First-principles data

Calculations on Re on the Sr site in tetragonal strontium titanium oxide (I4/mcm) (1 of 8 replaced) with HSE06 hybrid DFT yield a calculated largest E_g near the Fermi energy of 2.120 eV, a calculated highest occupied to lowest unoccupied eigenvalue gap of 0.000 eV and a maximum local spin moment of 1.635 Bohr magnetons. When undoped SrTiO3 (perovskite, I4/mcm) is measured, the band gap is 3.22 eV (single crystal, 8 K, photoluminescence).

With RS-DDH, we obtain for neutral interstitial Fr in Fr2HCl (R-3m) (28 atoms per supercell) (remark: doubtful: the k-mesh, or the interpolation on it, may be too coarse) a calculated largest E_g near the Fermi energy of 3.824 eV.

Calculations on HfGe4SiN8 (R3m) with HSE06 hybrid DFT yield a calculated largest E_g near the Fermi energy of 2.764 eV and a calculated highest occupied to lowest unoccupied eigenvalue gap of 2.764 eV.

Calculations on CdHg2S2Se (C2) with HSE06+D3(BJ) yield a calculated largest E_g near the Fermi energy of 1.714 eV and a calculated highest occupied to lowest unoccupied eigenvalue gap of 1.714 eV.

Calculations on neutral Ga on the Te site in ZnInGaSe3Te (P1) (35 atoms per supercell) with r²SCAN+D4 yield a calculated largest E_g near the Fermi energy of 0.612 eV and a calculated highest occupied to lowest unoccupied eigenvalue gap of 0.442 eV.

With HSE06 hybrid DFT, we obtain for CaMgGe (P4/nmm) a calculated largest E_g near the Fermi energy of 0.562 eV and a calculated highest occupied to lowest unoccupied eigenvalue gap of 0.562 eV.

With r2SCAN meta-GGA, we obtain for In4Ga2AlP7 (R3m) a calculated largest E_g near the Fermi energy of 1.143 eV and a calculated highest occupied to lowest unoccupied eigenvalue gap of 1.143 eV.

Calculations on Pt on the Sb site (3-fold site) in stibnite antimony(III) sulfide (Pnma) (1 of 16 replaced) with rVV10 yield a calculated largest E_g near the Fermi energy of 0.843 eV and a calculated highest occupied to lowest unoccupied eigenvalue gap of 0.000 eV. When undoped Sb2S3 (orthorhombic, Pnma) is measured, the band gap is 1.7 eV (300 K).

With DFT-LDA, we obtain for Al substituting for Ga (site 2 of 2) in La3Ga5SnO14 (P321) (1 in 10) a calculated largest E_g near the Fermi energy of 3.322 eV and a calculated highest occupied to lowest unoccupied eigenvalue gap of 3.322 eV. When undoped La3Ga5SnO14 (langasite family, P321) is measured, the band gap is 4.6 eV.

With HSE06 hybrid DFT, we obtain for a neutral Mn vacancy in Mn2GeI6 (P-31m) (27-atom cell) (remark: not the ground state) a calculated largest E_g near the Fermi energy of 2.709 eV, a calculated highest occupied to lowest unoccupied eigenvalue gap of 0.000 eV, a net spin magnetic moment per cell of 23 Bohr magnetons and a maximum local spin moment of 4.531 Bohr magnetons.

With HSE06 hybrid DFT, we obtain for ReSTe (F-43m) a calculated largest E_g near the Fermi energy of 0.544 eV and a calculated highest occupied to lowest unoccupied eigenvalue gap of 0.544 eV.

Calculations on Zn6S3SeTe2 (Cm) with r2SCAN meta-GGA yield a calculated largest E_g near the Fermi energy of 1.353 eV and a calculated highest occupied to lowest unoccupied eigenvalue gap of 1.353 eV.

Calculations on Ge substituting for O (site 3 of 4) in Bi2Al4O9 (Pbam) (1 in 18) with HSE06 hybrid DFT yield a calculated largest E_g near the Fermi energy of 1.590 eV and a calculated highest occupied to lowest unoccupied eigenvalue gap of 0.355 eV.

With DFT (PBEsol), we obtain for Br on the Se site in ordered CdS0.5Se0.5 (P-4m2) (1 of 8 replaced) a calculated largest E_g near the Fermi energy of 0.657 eV and a calculated highest occupied to lowest unoccupied eigenvalue gap of 0.000 eV.

Calculations on ordered W0.75Mo0.25S2 (P-6m2) with HSE06+D3(BJ) yield a calculated largest E_g near the Fermi energy of 1.294 eV and a calculated highest occupied to lowest unoccupied eigenvalue gap of 1.294 eV. When W0.75Mo0.25S2 (alloy, P63/mmc) is measured, the band gap is 2.27 eV (1 layer, 300 K, scanning tunnelling spectroscopy).

Calculations on As on the Te site in HfTeH2 (R3m) (1 of 16 replaced) with rev-vdW-DF2 yield a calculated largest E_g near the Fermi energy of 0.412 eV and a calculated highest occupied to lowest unoccupied eigenvalue gap of 0.000 eV.

Calculations on C on the N site (site 2 of 4) in In2AlN3 (R3) (1 of 24 replaced) with HSE06 hybrid DFT (remark: doubtful) yield a calculated largest E_g near the Fermi energy of 0.621 eV.

With r²SCAN+D3(BJ), we obtain for Se on the As site (site 1 of 2) in ordered AlP0.4As0.6 (C2) (5.56% Se-doped) a calculated largest E_g near the Fermi energy of 1.762 eV and a calculated highest occupied to lowest unoccupied eigenvalue gap of 0.000 eV.

With PBE0, we obtain for α-Na2Cr2O7 (P-1) a calculated largest E_g near the Fermi energy of 4.993 eV and a calculated highest occupied to lowest unoccupied eigenvalue gap of 4.993 eV.

With vdW-DF2, we obtain for Sr on the Rb site in RbCu2I3 (Pnma) (1 of 8 replaced) a calculated largest E_g near the Fermi energy of 2.120 eV and a calculated highest occupied to lowest unoccupied eigenvalue gap of 0.000 eV.

With HSE06+D3, we obtain for Cu on the Zn site in BeZnI4 (I222) (1 of 8 replaced) a calculated largest E_g near the Fermi energy of 2.928 eV, a calculated highest occupied to lowest unoccupied eigenvalue gap of 1.350 eV, a net spin magnetic moment per cell of 1 Bohr magnetons and a maximum local spin moment of 0.430 Bohr magnetons.

With rev-vdW-DF2, we obtain for Se substituting for Br in Sr2TeBr2 (P-3m1) (1 in 12) a calculated largest E_g near the Fermi energy of 2.493 eV and a calculated highest occupied to lowest unoccupied eigenvalue gap of 0.136 eV.

Calculations on MgCd3S4 (P-4m2) with HSE06 hybrid DFT yield a calculated largest E_g near the Fermi energy of 2.575 eV and a calculated highest occupied to lowest unoccupied eigenvalue gap of 2.575 eV.

Calculations on P substituting for O (next to 1 Te) in Bi6TeO12 (R-3) (1 in 24) with HSE06 hybrid DFT yield a calculated largest E_g near the Fermi energy of 1.490 eV, a calculated highest occupied to lowest unoccupied eigenvalue gap of 1.490 eV, a net spin magnetic moment per cell of 1 Bohr magnetons and a maximum local spin moment of 0.493 Bohr magnetons.